AlBO₃ (C2/m) / DFT (r2SCAN) / volume per atom 8 Å^3/atom; vs experimental value: AlBO3 (R-3c): volume = 7.91 Å³/atom (diffraction)
Fe₂NiBe₂Ga (P4/mmm), (110) facet / DFT (r2SCAN) / electron work function 4.8 eV
ScCuGe (F4̄3m) / DFT (r2SCAN) / density ρ 5.82 g/cm³ / E_hull (compound itself excluded from the hull) 75 meV per atom / energy of cohesion 4.57 eV atom⁻¹ / density of states at the Fermi level 0.10 per eV per atom
Zr₂TiAu₄ (I4mm) / DFT (r2SCAN) / calculated band gap Eg 0.0 eV
ScW₄C₅ (P6₃/mmc), (0001) facet / DFT (r2SCAN) / surface energy σ 3.6 J/m²
Nd₃Ni₂TaO₉ (P2₁/c) / DFT (r2SCAN) / shear modulus 74 GPa / Young's modulus E 194 GPa
AmO (Fm-3m) / DFT (r2SCAN) / compression modulus 117 GPa
Tl₂InAlTe₄ (P4/nbm) / r2SCAN+rVV10 / shear modulus 16 GPa / Young's modulus E 40 GPa
LiLu2AgMg8S12 (C2) / hybrid DFT (HSE06) / calculated band gap Eg 3.6 eV
NaS2 (I-42d) / r2SCAN+rVV10 / enthalpy of formation -0.7 eV atom⁻¹; vs experimental value: formation enthalpy = -49.2 kcal/mol (298 K)
Cs2Se2S (Pmn21), (001) surface / DFT (r2SCAN) (remark: may be polar) / surface energy σ 0.3 J/m²
HfVO₃ (Pna2₁) / r2SCAN+U / shear modulus 82 GPa / Young's modulus E 212 GPa